DFT (PBEsol) gives the Ti-Mo-Zn compound Ti2MoZn (Fm-3m, No. 225) a formation energy per atom of -0.17 eV per atom. r2SCAN meta-GGA predicts that Zn2HgSeTe2 (Imm2, No. 44) (+1% uniaxial deformation along [010], cell otherwise fixed) has an E_strain of 0.743 meV/atom and a uniaxial normal stress (compression negative) of 0.822 GPa. DFT (PBEsol) predicts that Ta3Ti3C4Si2 (P3m1, No. 156) (remark: without LO-TO splitting) has an ω_max(Γ) of 681 cm-1. DFT (PBEsol) predicts that ScNaSTe (Cc, No. 9) (remark: doubtful: it relaxed to a cell whose proportions differ from the given one's by over 8%) has a lowest Γ-point phonon frequency excluding acoustic modes (imaginary reported as negative) of 45.92 cm-1, a mean high-frequency relative permittivity of 7.313 and a static refractive index n(0) averaged over directions of 2.704. r2SCAN meta-GGA gives ilmenite-type magnesium metasilicate (ε_[0001] = +4.5%, uniaxial) an average volume per atom of 9.0 Å³/atom. Experiment gives unstrained MgSiO3 (R-3) a volume of 8.75 Å³/atom (diffraction). vdW-DF3-opt1 gives ordered HfS0.4Se1.2Te0.4 (P3m1, No. 156) an average volume per atom of 24.8 Å³/atom. MS0 gives K3Rb3OTe2 (Fmm2, No. 42) an average electron effective mass of 0.35 m0. HSE06 hybrid DFT gives the Zr-Ir compound Zr2Ir (I4/mcm, No. 140) ([100]–[001] shear strain: +3%) a lowest Γ-point phonon frequency excluding acoustic modes (imaginary reported as negative) of 86.97 cm-1. SevenNet-0+D3(BJ) (machine-learned potential) predicts that GeZrSnO6 (Cm, No. 8) has a bulk elastic modulus of 141 GPa. r2SCAN meta-GGA predicts that PdIn2ClBr3 (Amm2, No. 38) has a formation energy per atom of -0.75 eV per atom. GW (G0W0 from r2SCAN) predicts that K4Pd2S3O3 (Cm) has a computed electronic band gap of 1.58 eV. N12 predicts that ordered Ba0.5Ca0.5O (P63/mmc, No. 194) has a bulk elastic modulus of 90 GPa. HSE06 hybrid DFT gives SnPb2STe2 (P-3m1, No. 164) a computed electronic band gap of 0.62 eV. LAK gives VMo2AlC2 (P63/mmc) (remark: doubtful: it includes the strain energy of another functional's geometry) a formation energy per atom of -0.29 eV per atom. DFT (PBEsol) predicts that zinc-blende GaP (F-43m) has a bulk elastic modulus of 85 GPa. Measurements on it find a bulk modulus of 88 GPa (zincblende). optB86b-vdW gives Cs2CoRhS4 (Imm2) (remark: doubtful: it includes the strain energy of another functional's geometry) a formation energy per atom of -0.81 eV per atom.